PBE+D2 run on rhombohedral Zn3S2Se [#146] (remark: doubtful: it includes the strain energy of another functional's geometry) finished: ΔE_f = -0.77 eV atom⁻¹
PBEsol run on η-AuSn4 [Ccce], (001) surface, 6.5 Å film (remark: doubtful) finished: average DOS within approximately ±0.2 eV of the Fermi level = 0.561 states/eV per atom
PBE+D3(BJ) run on Ga4Se3S [P3m1], Br substituting for S, 1 in 4 (remark: doubtful: the moment doesn't fit the electron count, so bands are partly filled on this k-mesh) finished: calculated largest gap near E_F = 0.300 eV, calculated energy gap between occupied and unoccupied states = 0.000 eV
PBEsol run on orthorhombic NaTaO3 (100) [#63], 7.2 Å slab finished: calculated min. direct gap = 4.008 eV [expt.: bulk NaTaO3 (orthorhombic, Pnma): band gap = 4.1 eV (direct)]
PBE run on cubic SrTiO3, neutral V_Sr defect, 40 atoms/cell finished: calculated largest gap near E_F = 2.018 eV, calculated energy gap between occupied and unoccupied states = 0.000 eV [expt.: undoped SrTiO3 (perovskite, Pm-3m): band gap = 3.1 eV (indirect)]
SevenNet-l3i5 (machine-learned potential) run on Ni6In2BiSb [Pmm2] finished: G_H = 21.83 GPa, Young's modulus E in the Hill approximation = 61.44 GPa, Poisson's ratio (Voigt–Reuss–Hill average) = 0.407, longitudinal sound velocity v_l (polycrystalline) = 3.874 km/s, polycrystalline transverse sound velocity = 1.531 km/s, Debye temperature Θ_D from the average sound velocity = 203.8 K
PBE run on trigonal FeCoNi (11-20) [#156], 6.0 Å slab finished: calculated E_gap = 0.00 eV
PBE+D3(BJ) run on trigonal WTaS3Se [#156] finished: cell length a = 3.261 Å, lattice constant c = 12.18 Å
SCAN run on hexagonal NbWAlC [#187], neutral Nb_W defect, 32 atoms/cell finished: average DOS within approximately ±0.4 eV of the Fermi level = 0.410 states/eV per atom
HSE06 run on zinc-blende CdTe [F-43m], (110) surface, 11.6 Å film finished: VBM depth below vacuum = 5.71 eV [expt.: ionisation energy = 5.78 eV ((110) face)]
PBEsol run on rhombohedral CdBe3SSe3 [#160], neutral V_Cd defect, 32 atoms/cell finished: mean outward displacement of first-shell atoms from the defect site = -0.235 Å, largest displacement of a host atom = 0.249 Å
PBEsol run on rhombohedral RhPt (11-20) [#166], 8.2 Å slab finished: work function φ = 5.17 eV